Calculated properties

crystal	space group	system	method	result	measured
SiGe3N4O2	P1	under biaxial strain of +3% in the (001) plane	hybrid DFT (HSE06)	calculated smallest valence-to-conduction band gap at the same k-point 4.577 eV; half-trace of the in-plane stress tensor (compression negative) 7.359 GPa	-
Al2PAs	R3m	-	GW (G₀W₀@r2SCAN)	calculated smallest valence-to-conduction band gap at the same k-point 3.160 eV	-
C14H16Ag2N6O8	P-1	at 4 GPa	GW (G₀W₀@r2SCAN)	calculated smallest valence-to-conduction band gap at the same k-point 4.764 eV	-
GeSi5	P3m1	-	HSEsol	calculated smallest valence-to-conduction band gap at the same k-point 1.423 eV	-
LiGaSe2	I-42d	-	r2SCAN-L	calculated smallest valence-to-conduction band gap at the same k-point 2.458 eV	band gap = 3.3 eV (powder, diffuse reflectance)
In2TeSe	P3m1	-	sX-LDA	calculated smallest valence-to-conduction band gap at the same k-point 0.470 eV; directional harmonic mean hole mass ⟨1/m_h*⟩⁻¹ 0.130 m_e	-
AlHf2NbO8	I-4m2	-1.6% biaxial strain in the (001) plane	DFT (PBEsol)	calculated smallest valence-to-conduction band gap at the same k-point 2.582 eV	-
Li2Al2SiS6	Cc	constrained to the Li2Ga2SiS6 lattice	DFT (r2SCAN)	calculated smallest valence-to-conduction band gap at the same k-point 3.422 eV	-
Ag2GeS2Te	Imm2	+4.5% shear deformation between [001] and [100]	hybrid DFT (HSE06)	calculated smallest valence-to-conduction band gap at the same k-point 1.071 eV; strain energy per atom 3.168 meV/atom; shear stress 0.865 GPa	-
InAl3P2SbAs	Cm	under biaxial strain of +2% in the (100) plane	DFT (PBEsol)	calculated smallest valence-to-conduction band gap at the same k-point 0.695 eV	-
RbCoC4O4	I-4	constrained to the CsCoC4O4 lattice	BEEF-vdW	calculated smallest valence-to-conduction band gap at the same k-point 3.901 eV	-
Sc8Te3Se9	C2	under biaxial strain of +1.5% in the (010) plane	hybrid DFT (HSE06)	calculated smallest valence-to-conduction band gap at the same k-point 1.277 eV; strain energy per atom 3.263 meV/atom; half-trace of the in-plane stress tensor (compression negative) 1.389 GPa	-
YNbS4	I41/a	-	hybrid DFT (HSE06)	calculated smallest valence-to-conduction band gap at the same k-point 1.733 eV	-
Cs2AlH4F	P4/mmm	-	RS-DDH	calculated smallest valence-to-conduction band gap at the same k-point 4.807 eV; median photon energy of the optical transitions 11.94 eV	-
NaB6C	Amm2	-	DD-r2SCANH	calculated smallest valence-to-conduction band gap at the same k-point 2.664 eV	-
C10H14O4Pt	P-1	+1% biaxial strain in the (001) plane	hybrid DFT (HSE06)	calculated smallest valence-to-conduction band gap at the same k-point 3.671 eV	-